## Sc4PtPd2Zn (No. 166)
DFT-PBEsol results
remark: without LO-TO splitting
highest phonon wavenumber at q = 0 (without LO–TO splitting): 243 cm⁻¹

## W2VS5Te (No. 156)
r²SCAN+D3(BJ)+SOC results
calculated band-gap energy: 0.00 eV

## RhNiCu3Al5 (No. 99)
HSEsol results
calculated band-gap energy: 0.00 eV

## CoAg (P4/nmm)
DFT (LDA) results
min. optical phonon freq. at Γ (imag. as negative): 96.49 cm⁻¹

## Zr4PbCdC2 (No. 187), lattice parameters set to Zr4GeCdC2 values
DFT (r2SCAN) results
optical reflectivity at a wavelength of 589 nm: 51.27 %
refractive index at 589 nm: 2.772
k at 589 nm: 2.920
refractive index at 193 nm: 1.953
k at 193 nm: 1.991

## Si24H56BiI9N4 (No. 2)
hybrid DFT (HSE06) results
formation enthalpy: -0.12 eV atom⁻¹

## Li8Cu (I4/mmm), -2% biaxial strain in the (100) plane
DFT (r2SCAN) results
density: 1.260 g/cm^3
average nearest-neighbor distance: 2.758 angstrom
shortest Cu–neighbor distance in the first coordination shell: 2.776 angstrom

## AsOF (No. 9)
HSE06+BSE results
binding energy of the lowest zero-momentum exciton: 1.174 eV
E_opt (first bright exciton): 4.448 eV
index of refraction n at a wavelength of 589 nm accounting for electron-hole attraction: 1.886

## InAl4AsPSb3 (No. 1), P1 atomic arrangement with 60% mixed pairs
hybrid DFT (HSE06) results
calculated band-gap energy: 1.40 eV

## Cu2MgCl4 (No. 39), at 0.5 GPa
PET-MAD-S 1.6 (machine-learned potential) results
mean atomic volume: 21.8 Å³ per atom

## RuGe2 (No. 12)
DFT-PBEsol results
mean atomic volume: 15.3 Å³ per atom

## K4Au2PBi (Amm2), -1% uniaxial strain along [100]
LAK results
effective mass of electrons: 0.39 m0

## LiC2N3 (No. 63)
DFT (r2SCAN) results
remark: doubtful
harmonic mean of the directional hole effective masses: 2.485 m0

## Cu2RhAl3 (No. 123)
WC results
mean density of states in a window of roughly ±0.2 eV centred on E_F: 0.349 states/eV per atom

## SmTeF (No. 129)
DFT-PBEsol results
mean atomic volume: 21.3 Å³ per atom

## AlAsO4 (No. 20), -2% biaxial strain parallel to (001)
DFT (r2SCAN) results
harmonic mean of the directional hole effective masses: 2.596 m0
E_strained − E_unstrained: 2.307 meV/atom
mean in-plane stress σ_∥ (positive = tensile): -0.904 GPa

## LiCrSe2 (P-3m1)
WC results
formation enthalpy: -0.84 eV atom⁻¹

## Be2ZnCd5S8 (C2)
hybrid DFT (HSE06) results
density: 4.371 g/cm^3
average nearest-neighbor distance: 2.268 angstrom
cell parameter a: 7.912 angstrom
unit-cell edge length b: 10.94 angstrom
lattice parameter c: 7.916 angstrom
cell angle beta (conventional cell): 90.01 degrees

## C6H4ClNO2 (No. 2), at 1.5 GPa
HISS results
calculated band-gap energy: 4.78 eV

## Hf3Fe (No. 62)
DFT (LDA) results
remark: doubtful: it includes the strain energy of another functional's geometry
energy relative to the Cmcm phase: 16.03 meV/atom

## AlSCl (R3m), -0.8% uniaxial strain along [11-20]
r²SCAN+D3(BJ) results
mean atomic volume: 22.8 Å³ per atom

## wolframite InTaO4
hybrid DFT (HSE06) results
cell parameter a: 4.840 angstrom
unit-cell edge length b: 5.803 angstrom
lattice parameter c: 5.168 angstrom
density: 8.233 g/cm^3
average nearest-neighbor distance: 1.962 angstrom
experimental value: a = 4.829, b = 5.779, c = 5.159 Å (powder XRD, on the paper's own axes)

## NdAlSi2 (P-3m1), +1.6% biaxial strain in the (0001) plane
DFT-PBEsol results
cell parameter a: 4.160 angstrom
lattice parameter c: 10.86 angstrom
density: 4.638 g/cm^3
average nearest-neighbor distance: 2.603 angstrom
shortest Nd–neighbor distance in the first coordination shell: 3.003 angstrom
longest center-to-vertex distance in the Nd coordination polyhedron: 3.459 angstrom

## K3Ca2F7 (No. 139)
DFT-PBEsol results
median energy of optical transitions: 13.45 eV

## Zr4RuSi4 (C2/m), +2.4% shear strain between [010] and [001]
PET-OMat-S (machine-learned potential) results
E_strained − E_unstrained: 4.110 meV/atom
stress in shear: 3.167 GPa

## Lu2S3 (No. 62), lattice parameters set to Sb2S3 values
CAM-B3LYP results
remark: doubtful
k at 589 nm: 0.000

## Si3As4 (No. 215), uniaxial strain ∥ [111]: -4.5%, transverse dimensions constant
DFT-PBEsol results
min. optical phonon freq. at Γ (imag. as negative): 83.28 cm⁻¹

## Ta2Mn (No. 139)
DFT-PBEsol results
min. optical phonon freq. at Γ (imag. as negative): 151.5 cm⁻¹

## MnFe5CoNi (No. 71), -3% biaxial strain parallel to (001)
DFT (r2SCAN) results
magnetization M: 2.38 μB per atom

## RhCo7 (P-6m2), +2.4% biaxial strain in the (11-20) plane, other dimensions held
DFT-PBEsol results
mean density of states in a window of roughly ±0.2 eV centred on E_F: 0.943 states/eV per atom
spin polarization P close to the Fermi level: -55.78 %
largest single-site spin moment (m_max): 1.778 μB
E_strained − E_unstrained: 20.77 meV/atom
mean in-plane stress σ_∥ (positive = tensile): 12.10 GPa

## Sc2InSbO6 (No. 146)
SevenNet-0 (machine-learned potential) results
formation enthalpy: -2.44 eV atom⁻¹

## TiNb4N5 (No. 12)
DFT-PBEsol results
formation enthalpy: -1.37 eV atom⁻¹